Computed values

hybrid DFT (HSE06) run on CuBe2GaTe4 [#121] finished: calculated min. direct gap = 2.36 eV, calculated band gap in the presence of spin-orbit coupling = 1.36 eV, density ρ = 5.52 g/cm3, energy above the lowest-energy combination of other phases = 20 meV/atom
hybrid DFT (HSE06) run on Cs3CoF6 [#225] finished: calculated min. direct gap = 5.49 eV
hybrid DFT (HSE06) run on Cs2PbO3 [#63] finished: calculated min. direct gap = 2.93 eV, calculated band gap in the presence of spin-orbit coupling = 2.93 eV, density ρ = 6.36 g/cm3, energy above the lowest-energy combination of other phases = -39 meV/atom
hybrid DFT (HSE06) run on KSbS2 [#15] finished: calculated min. direct gap = 2.25 eV [experiment: band gap 1.67 eV (polycrystal, 300 K, database entry flagged as not calculated)]
hybrid DFT (HSE06) run on Li2TiF6 [P42/mnm] finished: calculated min. direct gap = 6.79 eV
hybrid DFT (HSE06) run on Ca2BiI [#166] finished: calculated min. direct gap = 1.69 eV